Simulation summary

revPBE predicts that V2GeC (space group P63/mmc) has a K0 of 174 GPa. Experiment gives it a bulk modulus of 165 GPa (MAX phase). optB88-vdW predicts that δ′-LiAl3 (space group Pm-3m) has a K0 of 60 GPa. rVV10, Reuss's bound, as under hydrostatic pressure predicts that α-BiB3O6 (space group C2) has a K0 of 23 GPa. In experiments on BiB3O6 (C2), the bulk modulus is 38 GPa (high-pressure powder XRD). PBEsol predicts that half-Heusler ErPdBi has a K0 of 92 GPa. HSE06 predicts that antiferroelectric orthorhombic PbHfO3 has a K0 of 128 GPa. As measured, it has a bulk modulus of 142 GPa (orthorhombic perovskite). PBEsol, Reuss's bound, as under hydrostatic pressure predicts that diopside (CaMgSi2O6) (space group C2/c) has a K0 of 103 GPa. In the lab, it shows a bulk modulus of 108 GPa (diopside, Reuss average from single-crystal elastic constants). MS2, Reuss's bound, as under hydrostatic pressure gives CsTi3Bi5 (space group P6/mmm) a K0 of 17 GPa. vdW-DF2 predicts that gillespite I (BaFeSi4O10) has a K0 of 82 GPa. In experiments on BaFeSi4O10 (P4/ncc), the bulk modulus is 62 GPa (gillespite I (tetragonal), single crystal, isothermal, static compression). vdW-DF-cx gives dimorphite (As4S3) a K0 of 10 GPa. In experiments on As4S3 (Pnma), the bulk modulus is 17 GPa (dimorphite, isothermal, static compression). PBEsol gives ferroelectric NaNO2 a K0 of 26 GPa. Experiment gives it a bulk modulus of 21.9 GPa (single crystal, diamond-anvil single-crystal XRD). HSE06, Reuss's bound, as under hydrostatic pressure predicts that BaMgF4 (space group Cmc21) has a K0 of 58 GPa. As measured, BaMgF4 (Cmc21) has a bulk modulus of 60.65 GPa (orthorhombic, 293 K, adiabatic, Hill average of measured single-crystal constants, ultrasonic pulse). LDA predicts that antigorite m = 17 (Mg48Si34O85(OH)62) has a K0 of 76 GPa. r2SCAN+D4 gives matlockite-type BaClF a K0 of 48 GPa. As measured, it has a bulk modulus of 62 GPa. MS2 predicts that body-centered cubic W has a K0 of 333 GPa. Experimentally, W (Im-3m) has a bulk modulus of 323.2 GPa (300 K). r2SCAN+rVV10, under hydrostatic pressure gives scheelite-type BaWO4 a K0 of 67 GPa. As measured, it has a bulk modulus of 57 GPa. r2SCAN predicts that layered perovskite Sr2RuO4 has a K0 of 146 GPa.